Calculated properties

Q: What does DFT-r2SCAN give for Ge9 Si1 (R3m) (-1% biaxial strain in the (0001) plane)?
A: The theoretical lowest direct band-gap energy E_dir is 0.662 eV.

Q: What does DFT (LDA) give for O9 Pb2 Sn1 Ti3 (P4/mmm) (at 4 GPa)?
A: The theoretical lowest direct band-gap energy E_dir is 1.213 eV.

Q: What does HSE06@PBE give for magnesite (magnesium carbonate) (R-3c) (+2% biaxial strain in the (0001) plane)?
A: The theoretical lowest direct band-gap energy E_dir is 7.614 eV.

Task: estimate the DFT-r2SCAN result for BaSrTi2O6 (BST50) (Cmmm) (on the lattice of BaSrHf2O6).
Answer: theoretical lowest direct band-gap energy E_dir 1.908 eV
Experimentally, BaSrTi2O6 (alloy, Pm-3m) has a smallest direct gap of 3.96 eV (film, optical transmittance).

Q: What does PBE0@PBE give for Al1 Ga1 In2 N4 (P3m1) (+1.6% uniaxial strain along [11-20])?
A: The theoretical lowest direct band-gap energy E_dir is 2.313 eV.

Q: What does GW (G₀W₀@PBE) give for Ruddlesden-Popper strontium orthotitanate (I4/mmm)?
A: The theoretical lowest direct band-gap energy E_dir is 4.011 eV.

Task: estimate the DFT-HSE06 result for B1 potassium fluoride (+2% uniaxial strain along [001]).
Answer: theoretical lowest direct band-gap energy E_dir 8.186 eV
As measured, unstrained KF (Fm-3m) has a band gap of 11.0 eV.

Task: estimate the HSE06+D3(BJ) result for GeS2 (germanium(IV) sulfide) (Ibam) (+2.4% biaxial strain in the (001) plane).
Answer: theoretical lowest direct band-gap energy E_dir 3.288 eV

Q: What does HSE06@PBE give for 2H-tungsten telluride (P6_3/mmc)?
A: The theoretical lowest direct band-gap energy E_dir is 1.441 eV.

Task: estimate the HSE06@PBE result for h-boron nitride (P6_3/mmc) (at 3 GPa).
Answer: theoretical lowest direct band-gap energy E_dir 4.583 eV
When BN (hexagonal layered, P63/mmc) is measured, the smallest direct gap is 6.36 eV (film, 300 K, photocurrent excitation spectroscopy).

Q: What does HSE06@PBE give for CdSe (F-43m) (on the lattice of CdS)?
A: The theoretical lowest direct band-gap energy E_dir is 1.710 eV.
When unstrained CdSe (zincblende, F-43m) is measured, the band gap is 1.7 eV (300 K).

Task: estimate the DFT-HSE06 result for wurtzite cadmium(II) oxide.
Answer: theoretical lowest direct band-gap energy E_dir 1.122 eV
In the lab, CdO (rocksalt, Fm-3m) shows a smallest direct gap of 2.3 eV (optical band gap).